Simulation summary

| crystal | space group | case | measured | functional | volume [Å³ per atom] |
|---|---|---|---|---|---|
| HgTeO4 | C2/c | - | - | DFT-r2SCAN | 15 |
| Al5Sb3Te3 | Pmm2 | - | - | r2SCANh | 31 |
| MgB6 | Pm-3m | - | - | DFT-r2SCAN | 10 |
| AlCoMn2 | F-43m | - | - | DFT-r2SCAN | 12 |
| AuAsO4 | C2/c | - | - | HSEsol | 15 |
| ordered CdTe0.25S0.75 | P-43m | - | - | r2SCAN+rVV10 | 27 |
| Sc3CO2 | C2/c | - | - | DFT-r2SCAN | 12 |
| Mo5VCu6AgO24 | P1 | - | - | r2SCAN+U | 14 |
| CaCu6Ge2 | P4/mmm | - | - | DFT-PBEsol | 14 |
| Ba2ZnGe2O7 | P-421m | - | - | r2SCAN+U | 16 |
| Ta2Ti3B6 | Cmmm | - | - | DFT-r2SCAN | 10 |
| RhOsSc2 | Fm-3m | - | - | DFT-r2SCAN | 16 |
| HfScN | P-6m2 | - | - | DFT-r2SCAN | 15 |
| Mn2NbB4 | Immm | - | - | DFT-r2SCAN | 9 |
| SiTeS | C2/m | - | - | r2SCAN+rVV10 | 30 |
| TlCaSr | Pnma | - | - | DFT-PBEsol | 35 |
| ZrHf3O | Cm | - | - | DFT-r2SCAN | 19 |
| WLa6O12 | R-3 | - | - | r2SCAN+rVV10 | 16 |
| NaCaSiO4H | P21 | - | volume = 11.62 Å³/atom (diffraction) | DFT-r2SCAN | 12 |
| SnMnLi2Se4 | I-4 | - | - | DFT-r2SCAN | 26 |
| Au2GeF8 | P-1 | - | - | r2SCAN+rVV10 | 13 |
| BaPd2As2 | I4/mmm | - | - | r2SCAN+rVV10 | 21 |
| AlY | Cmcm | non-spin-polarized | - | DFT-r2SCAN | 26 |
| CdLu3C2 | P63/mmc | - | - | DFT-r2SCAN | 19 |